Simulation summary

Formula; Space group; System; Theory; Remark; Result; experiment
ordered InP0.75Sb0.25; Pmm2, no. 25; lead substitutional on indium (next to 2 P and 2 Sb), 1-in-16 replacement; DFT-PBEsol; -; ΔE_sub 1.16 eV; -
A15 niobium-germanium; -; -; DFT (LDA); -; formation enthalpy -0.32 eV/atom; -
KSrSb; P63/mmc, no. 194; cesium substitutional on potassium, 1-in-16 replacement; PET-OMat-S (machine-learned potential); -; ΔE_sub 0.36 eV; -
C49 titanium disilicide; Cmcm, no. 63; neutral silicon monovacancy (8-fold site), 30 atoms/cell; AM05; -; electronic DOS in a window of about ±0.4 eV centered on the Fermi energy 0.335 states/eV per atom; -
Hf3Si2; P4/mbm, no. 127; indium substitutional on silicon, 1-in-12 replacement; hybrid DFT (HSE06); -; electronic DOS in a window of about ±0.4 eV centered on the Fermi energy 0.516 states/eV per atom; -
Sr4BiP2; I-42d, no. 122; lanthanum substitutional on strontium, 1-in-16 replacement; DFT-PBEsol; -; electronic DOS in a window of about ±0.4 eV centered on the Fermi energy 0.661 states/eV per atom; -
Hg4S2SeTe; Pmm2; neutral S interstitial, 32-atom cell, from the pure elements; optB86b-vdW; doubtful: it includes the strain energy of another functional's geometry; formation energy 0.35 eV; -
barium yttrium oxide; Fd-3m, no. 227; -; hybrid DFT (HSE06); -; formation enthalpy -3.42 eV/atom; -
RbLi2YCl6; R-3, no. 148; -; DFT (r2SCAN); -; "lattice constant a 6.564 angstrom; c 23.58 angstrom"; -
Nb4VC5; C2/m, no. 12; sulfur substitutional on carbon (next to 4 Nb and 2 V), 1-in-15 replacement; hybrid DFT (HSE06); -; electronic DOS in a window of about ±0.4 eV centered on the Fermi energy 0.302 states/eV per atom; -
BaRh2Zn; R3m, no. 160; neutral zinc monovacancy, 32 atoms/cell; DFT (r2SCAN); -; "average nearest-neighbor outward relaxation at the defect site -0.034 angstrom; largest displacement magnitude among host-lattice atoms 0.289 angstrom"; -
HCdOF; -; (010) film, with a thickness of about 11 Å, orientation given in the ordered crystal's own axes; mTASK; -; electron affinity 2.33 eV; -
ZnAl2Se3Te; P1, no. 1; neutral aluminum monovacancy (site 2 of 2), 35 atoms/cell; HISS; doubtful; calculated largest Eg near the Fermi energy 1.112 eV; -
TiW2NbO8; -; (010) film, with a thickness of about 10 Å, orientation given in the ordered crystal's own axes; optPBE-vdW; -; vacuum work function 5.12 eV; -
CsBr; -; (10-10) film, about 13 Å thick; HSEsol; -; calculated lowest direct bandgap 4.831 eV; -
LaRh2CoB; P2/m, no. 10; zinc substitutional on cobalt, 1-in-6 replacement; optPBE-vdW; -; "electronic DOS in a window of about ±0.4 eV centered on the Fermi energy 0.531 states/eV per atom; DOS spin polarization near EF -28.15 %; total spin moment per cell 1.664 Bohr magnetons; largest atomic spin magnetic moment 0.454 Bohr magnetons"; -
HfNb2TiO8; Imm2; (100) surface, 10.1 Å film; DFT (r2SCAN); -; electronic DOS in a window of about ±0.2 eV centered on the Fermi energy 0.438 states/eV per atom; -
Zr2TiCN2; P3m1, no. 156; -; DFT (r2SCAN); -; "lattice constant a 3.207 angstrom; c 7.783 angstrom"; -
LaIr2Ga2; I4/mmm, no. 139; neutral gallium monovacancy, 25 atoms/cell; HSE12s; -; electronic DOS in a window of about ±0.4 eV centered on the Fermi energy 0.421 states/eV per atom; -
LuFeNO; P4/mmm, no. 123; (110) surface, slab thickness = 4.6 Å; PBEsol+SOC; -; calculated VBM–CBM gap 0.00 eV; -
NbS2; R3m; sheet, 2 layers; rVV10; -; calculated VBM–CBM gap 0.00 eV; bulk NbS2 (P63/mmc): band gap = 0 eV (a metal, no gap)
Co3Pd5; P4/mmm, no. 123; -; DFT (r2SCAN); -; "electronic DOS in a window of about ±0.4 eV centered on the Fermi energy 0.807 states/eV per atom; DOS spin polarization near EF -63.35 %; largest atomic spin magnetic moment 2.213 Bohr magnetons"; -
CrPS3Te; C2/m; sheet, 2 layers; r²SCAN+rVV10; -; CBM effective mass 0.42 m_e; -
rhombohedral LaCuO3; -; -; SG4; -; electronic DOS in a window of about ±0.4 eV centered on the Fermi energy 0.271 states/eV per atom; -
Hf2ZrS3Se3; P31m, no. 157; sheet, 2 monolayers; rVV10; -; hole effective mass mh* harmonically averaged over directions 0.217 m_e; -
ordered W0.4Mo0.6S2; Cm, no. 8; sheet, 2 monolayers; HISS+SOC; -; calculated VBM–CBM gap 1.80 eV; W0.4Mo0.6S2 (alloy, P63/mmc): optical gap = 1.83 eV (film, 5.2 nm, A exciton peak in optical transmission)
CrP2; C2/m; (100) surface, 10.6 Å film; DFT-PBEsol; -; E_surf 1.75 J/m²; -
Y2HfN3; P-3m1, no. 164; -; DFT-PBEsol; -; electronic DOS in a window of about ±0.4 eV centered on the Fermi energy 0.182 states/eV per atom; -
SnGe11; C2, no. 5; antimony substitutional on germanium (site 4 of 6), 1-in-22 replacement; DFT (r2SCAN); -; "lattice constant a 8.636 angstrom; b 8.672 angstrom; c 7.097 angstrom; average bond length at the dopant site (4 nearest neighbors) 2.746 angstrom; volume change per atom 2.386 %"; -
A15 Ta3Au; -; scandium substitutional on tantalum, 1-in-24 replacement; DFT (r2SCAN); -; ΔE_sub -0.51 eV; -
MnFe2Si; Fm-3m, no. 225; -; PET-OMat-S (machine-learned potential); -; "Voigt–Reuss–Hill shear modulus 127.1 GPa; Young's modulus (Voigt–Reuss–Hill average) 330.0 GPa; stiffness matrix element C11 384.2 GPa; stiffness matrix element C12 215.6 GPa; stiffness matrix element C44 167.3 GPa; ν_VRH 0.298"; -
silicon diselenide; P-4m2, no. 115; sheet, 1-layer; LDA+SOC; -; CBM effective mass 0.24 m_e; -